GaAl2N3 (space group Cmc21), -0.8% biaxial strain in the (001) plane by MACE-MPA-0 (machine-learned potential) -> V/N 10.9 Å3/atom
rock-salt CdTe (space group No. 225), -0.5% (001) biaxial strain by PBEsol -> avg. Fermi velocity vF 5.656 10⁵ m/s, strain energy per atom 0.569 meV/atom, average in-plane stress (tensile positive) -0.578 GPa
orthorhombic Sc2PbZrO6 (space group No. 31) by PBE -> V/N 12.8 Å3/atom
NaNbCl6, sheet, isotropic in-plane strain of +1.5% by HSE06@PBE -> calculated energy band gap 4.01 eV
rutile GeO2, +1.6% axial strain along [100] at fixed cross-section by WC (remark: without LO-TO splitting) -> top zone-centre optical mode 789 cm⁻¹ [experiment: unstrained GeO2 (rutile-type, P42/mnm): highest zone-centre phonon 873 cm⁻¹ (300 K, micro-Raman spectroscopy)]
tetragonal SiGe (space group No. 119) by MACE-MPA-0 (machine-learned potential) (remark: without LO-TO splitting) -> top zone-centre optical mode 412 cm⁻¹ [experiment: Si0.5Ge0.5 (diamond-type random alloy, Fd-3m): highest zone-centre phonon 490 cm⁻¹ (film, 300 K, Raman scattering)]
cubic Ni (space group No. 225) by PBEsol -> V/N 10.4 Å3/atom [experiment: volume 10.94 Å³/atom (293 K, diffraction)]
rhombohedral Li2TaNbO6 (space group No. 146) by GW (G0W0 from PBE) -> calculated min. direct gap 5.054 eV
orthorhombic Mn3PtPdNi (space group No. 25) by PET-OMat-S (machine-learned potential) (remark: not the ground state) -> lowest optical-branch frequency at the BZ center (negative for an imaginary mode) 84.02 cm⁻¹
cubic SrRuO3 (space group Pm-3m) by PBE (remark: not the ground state) -> density of states within about 0.2 eV of the Fermi energy 0.408 states/eV per atom, spin polarisation near the Fermi level -9.09 %
TaMo3Se8 (space group Imm2), +1% biaxial strain in the (010) plane, other dimensions held by GFN1-xTB (tight binding) -> calculated energy band gap 0.00 eV
tetragonal LiCr2InF8 (space group No. 97) by PBE -> maximum local spin moment 3.659 μ_B
3R-GaSe, +1.2% (0001) biaxial strain by PET-OMAD-S+D3(BJ) (machine-learned potential) -> strain energy per atom 2.281 meV/atom, average in-plane stress (tensile positive) 1.323 GPa
Pb6S3SeTe2 (space group C2/m) by rev-vdW-DF2 -> V/N 30.8 Å3/atom
Sb2Se3, sheet by PBE -> ionization potential (IP) 5.21 eV
cubic ZrCu2Hg (space group No. 225) by PBE -> calculated energy band gap 0.00 eV
orthorhombic SnO (space group No. 36) by HSE06@PBE -> calculated min. direct gap 2.282 eV [experiment: SnO (P4/nmm): smallest direct gap 2.27 eV]
rhombohedral NaTi2Cr6O13 (space group No. 148) by r2SCAN -> net magnetic moment μ 0.86 μB per atom
hexagonal SiC (space group No. 194) by GFN1-xTB (tight binding) -> energy per atom referenced to the P63mc structure 846.8 meV/atom
trigonal Hf2TiSe6 (space group No. 164), +2.4% biaxial strain in (11-20), no Poisson relaxation by PBE+D3(BJ) -> average nearest-neighbour interatomic distance 2.635 Å, d_min(Se–first shell) 2.585 Å, distance from Se to its farthest first-shell neighbor 2.675 Å
TaNb2VO10 (space group Pm), +1% uniaxial strain along [010] by PBEsol -> V/N 13.4 Å3/atom
monoclinic In2Ga2PAs3 (space group No. 6) by PET-OMat-S (machine-learned potential) -> lowest optical-branch frequency at the BZ center (negative for an imaginary mode) 40.55 cm⁻¹
cubic LaTl3 (space group No. 221), in the LaIn3 lattice by PBEsol -> average nearest-neighbour interatomic distance 3.327 Å, average of the 12 shortest interatomic distances from the Tl site 3.327 Å
TaSiC2 (space group P63mc) by PBEsol -> crystallographic density Dx 7.938 g/cc, average nearest-neighbour interatomic distance 1.957 Å, unit-cell parameter a 3.198 Å, unit-cell parameter c 22.02 Å, average of the 4 shortest interatomic distances from the Ta site 2.073 Å
cubic Eu3GaO (space group No. 221) by r²SCAN+rVV10 (remark: doubtful: it includes the strain energy of another functional's geometry) -> E_f -1.55 eV/atom
trigonal MgZnSe2 (space group No. 156) by MACE-MPA-0 (machine-learned potential) -> E_f -0.98 eV/atom
hexagonal InVTe4 (space group No. 187), FM ordering by PBE+D3(BJ) -> unit-cell parameter a 3.822 Å, unit-cell parameter c 12.74 Å, crystallographic density Dx 6.963 g/cc, average nearest-neighbour interatomic distance 2.850 Å
trigonal CdMn3Te4 (space group No. 164) by PBE (remark: not the ground state) -> E_f -0.11 eV/atom
trigonal CoCu2 (space group No. 164) by TPSS (remark: doubtful: it includes the strain energy of another functional's geometry) -> E_f 0.10 eV/atom
Li3LaBi2 (space group P-3m1), +1% biaxial strain in the (0001) plane by revPBE (remark: doubtful: the gap is so narrow that the bands may be crossed or inverted) -> calculated min. direct gap 0.661 eV
cubic NaAg3Li4S4 (space group No. 215), +2% (001) biaxial strain by PBE -> strain energy per atom 3.255 meV/atom, average in-plane stress (tensile positive) 1.486 GPa
CuAu-ordered InGaSb2 by MACE-MPA-0 (machine-learned potential) -> G_Hill 21.03 GPa, Young's modulus E in the Hill approximation 54.60 GPa, energy per atom referenced to the P3m1 structure -2.03 meV/atom, Hill-averaged Poisson ratio 0.298, Vickers hardness predicted by an empirical model 3.176 GPa, vL (polycrystal) 3.678 km s⁻¹